Computed values

compound  symmetry  case  experiment  theory  remark  result
RuNiSi4  R-3m, no. 166  under an applied pressure of 5 GPa  -  PET-OMat-S (machine-learned potential)  -  average volume per atom 13.9 Å3/atom
SnGeSi14  P-4m2, no. 115  -  -  DFT (LDA)  -  reciprocal of the direction-averaged inverse hole effective mass 0.223 m₀
ScRuGe  P-62m, no. 189  -  a = 6.948 Å (Guinier powder X-ray diffraction)  DFT-r2SCAN  -  cell parameter a 6.964 Å; c-axis lattice parameter 3.462 Å; ρ 7.492 g/cc; nearest-neighbor distance averaged over all atoms 2.599 Å; minimum first-shell coordination distance d_min of Sc 2.742 Å; longest center-to-vertex distance in the Sc coordination polyhedron 2.993 Å
CuAlCl4  P2/m, no. 10  ε_[100] = +2.4%, uniaxial  -  DFT (LDA)  doubtful  reciprocal of the direction-averaged inverse hole effective mass 4.530 m₀
tetragonal LiInO2  -  under an applied pressure of 5 GPa  -  PBEsol+D3(BJ)  -  electron band mass 0.31 m₀
GaAlN2  P3m1  +2% uniaxial strain along [1-100], other dimensions held  -  AM05  -  electron band mass 0.22 m₀
AgIn2Sn2  I4/mmm, no. 139  uniaxial strain ∥ [110]: +2%, transverse dimensions constant  -  DFT-PBEsol  doubtful  energy relative to the unstrained structure 2.251 meV/atom
SnSi7C8  P3m1, no. 156  -  -  GFN1-xTB (tight binding)  -  reciprocal of the direction-averaged inverse hole effective mass 1.241 m₀; polycrystalline shear modulus in the Voigt-Reuss-Hill approximation 125.9 GPa; Hill-averaged Young's modulus 312.6 GPa; C11 397.0 GPa; C12 126.9 GPa
KSrIn3P4  P-43m, no. 215  -  -  MACE-MPA-0 (machine-learned potential)  -  minimum optical phonon frequency ω_min at the Γ point (imaginary modes negative) 50.68 cm-1
natrite (Na2CO3)  -  uniaxial strain ∥ [001]: +3%, transverse dimensions constant  -  DFT-PBEsol  -  computed band-gap energy 3.79 eV
cubic perovskite BaZrO3  -  -  -  DFT-PBE  doubtful  reciprocal of the direction-averaged inverse hole effective mass 1.216 m₀
Fe6Co5Ni  Cmmm, no. 65  -  -  PET-OMat-S (machine-learned potential)  without LO-TO splitting  ω_max(Γ) 289 cm-1
Zr2Ag  I4/mmm, no. 139  -  a = 3.246, c = 12.004 Å (diffraction)  DFT-PBEsol  -  cell parameter a 3.204 Å; c-axis lattice parameter 12.02 Å; ρ 7.815 g/cc; nearest-neighbor distance averaged over all atoms 2.991 Å; minimum first-shell coordination distance d_min of Zr 2.991 Å; longest center-to-vertex distance in the Zr coordination polyhedron 3.204 Å
rutile-type ZrO2  -  -  ZrO2 (monoclinic, P21/c): smallest direct gap 5.3 eV (electron energy loss spectroscopy)  DFT-HSE06  -  computed lowest direct bandgap 5.228 eV
InGa3N4  Pmn21  -  In0.25Ga0.75N (alloy, wurtzite, P63mc): band gap 2.71 eV (film, spectroscopic ellipsometry)  r2SCAN+rVV10  -  computed band-gap energy 1.38 eV
BaSr2Ru3O9  P4/mmm  -  -  DFT-PBEsol  -  cell parameter a 3.941 Å; c-axis lattice parameter 11.79 Å; ρ 6.891 g/cc; nearest-neighbor distance averaged over all atoms 2.119 Å
VNiSi  P-62m, no. 189  cell parameters taken from VRuSi  -  vdW-DF-C09  -  net spin moment 0.26 μ_B/atom
cubic BaF2  Fm-3m  -  -  SevenNet-0 (machine-learned potential)  -  minimum optical phonon frequency ω_min at the Γ point (imaginary modes negative) 167.9 cm-1
TaNbO5  P2_1/m, no. 11  +2.4% isotropic strain within the (001) plane  -  DFT-PBEsol  -  energy relative to the unstrained structure 22.60 meV/atom; mean in-plane stress σ_∥ (positive = tensile) 10.90 GPa
CdZnGa4O8  F-43m  at 10 GPa  -  DFT-PBEsol  -  static dielectric constant 10.3
rutile GeO2  P42/mnm  -  -  DFT-PBEsol  -  electron band mass 0.20 m₀
ScGa2AlO6  P4/mmm  at 6 GPa  -  DFT-PBEsol  -  average volume per atom 10.9 Å3/atom
Al4Se3S  P3m1, no. 156  -  -  DFT (LDA)  -  electron band mass 0.47 m₀
Cu2ZnSnS4  I-42m, no. 121  ε_[001] = -1.6%, uniaxial  -  revPBE+D3(BJ)  -  energy relative to the unstrained structure 0.704 meV/atom; uniaxial normal stress (compression negative) -0.714 GPa
Si  I-43m, no. 217  under an applied pressure of 0.5 GPa  Si (phase not stated) at ambient pressure: hole mass 0.16 m_e (smallest effective mass)  SCC-DFTB (tight binding)  -  reciprocal of the direction-averaged inverse hole effective mass 1.410 m₀
WMoO6  Amm2, no. 38  ε_[010] = +1.5%, uniaxial  -  DFT-r2SCAN  -  electron band mass 0.49 m₀
monoclinic InSe  C2/m, no. 12  under biaxial strain of +3.6% in the (001) plane, other dimensions fixed  unstrained InSe (γ (3R), R3m): highest zone-centre phonon 225 cm⁻¹ (single crystal, A1 nonpolar mode, Raman scattering)  PBE+D3(BJ)  without LO-TO splitting  ω_max(Γ) 188 cm-1
TiSeTe  -  ultrathin sheet  -  DFT-PBE  doubtful  vacuum work function 4.88 eV
Zr2TiSSe5  Cm  +2% uniaxial strain along [010], other dimensions held  -  PBE+D3(BJ)  -  DOS within ~0.2 eV of E_F 0.122 states/eV per atom; energy relative to the unstrained structure 2.840 meV/atom; uniaxial normal stress (compression negative) 2.154 GPa
Ir2NiCu  I4/mmm, no. 139  cell parameters taken from Co2NiCu  -  WC  -  DOS within ~0.2 eV of E_F 1.240 states/eV per atom; avg. Fermi velocity v_F 3.631 10⁵ m/s; maximum atom-resolved spin moment 0.000 Bohr magnetons
HfS3  P2_1/m, no. 11  +3% isotropic strain within the (001) plane  -  PBE+D3(BJ)  -  longest center-to-vertex distance in the S coordination polyhedron 2.742 Å; strain along the (001) plane normal -1.736 %
Ti2NbAlC2  P3m1  -  -  SevenNet-0 (machine-learned potential)  without LO-TO splitting  ω_max(Γ) 646 cm-1